S (space group Cmme), pressurized to 2 GPa by LDA → volume per atom 19.9 Å^3/atom [experiment: S (Fddd) at ambient pressure: volume = 25.78 Å³/atom (diffraction)]
Pb2ZnO2Cl2 (space group C2/m) by rVV10 → volume per atom 20.6 Å^3/atom
potassium aluminum telluride (KAlTe₂) (space group I4/mcm) by PBEsol+D3(BJ) → volume per atom 28.8 Å^3/atom
Mg3ZnO4 (space group Pmmm), at 4 GPa by SCAN+rVV10 → volume per atom 9.1 Å^3/atom
Li2TaNbO4 (space group P-3m1), 2 + 2 superlattice by PBEsol → volume per atom 9.4 Å^3/atom
Ti4TaCo3 (space group P4/mmm), +1.6% uniaxial strain along [110] by HSE06 → volume per atom 14.0 Å^3/atom
KNa₂H₂F (space group Amm2) by r2SCAN+D4 → volume per atom 15.8 Å^3/atom
Pd-Au compound Pd₃Au (space group I4/mmm) by optB88-vdW → volume per atom 16.1 Å^3/atom
sodium lithium tantalum sulfide (NaLiTa₂S₄) (space group P-3m1) by r2SCAN → volume per atom 16.7 Å^3/atom
Ca-Zn-Ru compound Ca₂ZnRu₂ (space group C2/m) by HISS → volume per atom 20.8 Å^3/atom
InAlPSb (space group R3m) by PBEsol → volume per atom 27.0 Å^3/atom
Ga₅N₃PAs (space group Imm2) by r2SCAN → volume per atom 14.8 Å^3/atom
titanium cobalt silicide (TiCoSi) (space group Pnma) by PBEsol → volume per atom 12.6 Å^3/atom
Mo-Ru-Ag-Al compound Mo₂Ru₄AgAl (space group R-3m), -3.6% uniaxial deformation along [0001] by HSE06 → volume per atom 14.0 Å^3/atom
cadmium gallium bismuth oxide (Cd₂GaBiO₆) (space group R3) by HSE06 → volume per atom 12.1 Å^3/atom
scandium gallium aluminum nitride (ScGaAlN₃) (space group Imm2), (001)-plane biaxial strain: -1% by PBEsol → volume per atom 9.6 Å^3/atom
sodium lanthanum ruthenium oxide (NaLa₂RuO₆) (space group C2/m) by PBEsol (remark: not the ground state) → volume per atom 13.0 Å^3/atom [experiment: NaLa2RuO6 (P21/c): volume = 13.24 Å³/atom (diffraction)]
BiAsSe₃ (space group R3m), pressurized to 2 GPa by BLYP+D3(BJ) → volume per atom 24.7 Å^3/atom
lead fluoride (PbF₄) (space group I4/mmm), (001)-plane biaxial strain: +0.5% by rev-vdW-DF2 → volume per atom 15.2 Å^3/atom [experiment: unstrained PbF4 (I4/mmm): volume = 14.48 Å³/atom (diffraction)]
cadmium mercury telluride (CdHgTe₂) (space group P-4m2) by LDA → volume per atom 33.4 Å^3/atom
AuAlTe2 (space group I-42d) by AM05 → volume per atom 29.7 Å^3/atom
Hf3NbCN3 (space group Pm-3m) by AM05 → volume per atom 11.4 Å^3/atom
chromium aluminum sulfide (CrAlS₃) (space group Cmc2₁) by r2SCAN+rVV10 → volume per atom 19.3 Å^3/atom
SrCaO2 (space group P4/mmm), 1 + 1 superlattice by r2SCAN → volume per atom 15.7 Å^3/atom